Computed values

monoclinic zirconia; optB86b-vdW; lattice parameter a: 5.138 Å; length of lattice vector b: 5.248 Å; cell parameter along the c axis: 5.302 Å; unit cell parameter beta: 99.20 deg [measured: a = 5.147, b = 5.204, c = 5.313 Å (X-ray powder diffraction, on the paper's own axes)]
DyCuGe in P63mc; rev-vdW-DF2; lattice parameter a: 4.238 Å; cell parameter along the c axis: 7.173 Å [measured: a = 4.231, c = 7.179 Å (polycrystal, 300 K, powder XRD)]
CaTi2O4-type magnesium chromite; revPBE+D3; lattice parameter a: 2.810 Å; length of lattice vector b: 9.544 Å; cell parameter along the c axis: 9.699 Å [measured: a = 2.851, b = 9.489, c = 9.679 Å (powder, X-ray diffraction, on the paper's own axes)]
cesium sodium bismuth chloride (Cs₂NaBiCl₆) in Fm3̄m, #225; DFT (r2SCAN); lattice parameter a: 10.883 Å [measured: a = 10.839 Å (cubic double perovskite, single crystal, 300 K, X-ray diffraction)]
double perovskite strontium aluminum niobate; B3LYP; lattice parameter a: 7.836 Å [measured: a = 7.779 Å (295 K, X-ray powder diffraction)]
Na3Sn2ClF6 in R-3c; revPBE+D3; lattice parameter a: 5.790 Å; cell parameter along the c axis: 43.217 Å [measured: a = 5.741, c = 43.503 Å (296 K, X-ray diffraction)]
BaHgS₂ in Pmc2₁, #26; DFT (PBE); lattice parameter a: 4.272 Å; length of lattice vector b: 14.570 Å; cell parameter along the c axis: 7.433 Å [measured: a = 4.217, b = 14.409, c = 7.335 Å (296 K, diffraction, on the paper's own axes)]
LaIr₂ in Fd3̄m, #227; BEEF-vdW; lattice parameter a: 7.769 Å [measured: a = 7.686 Å (C15 Cu2Mg type)]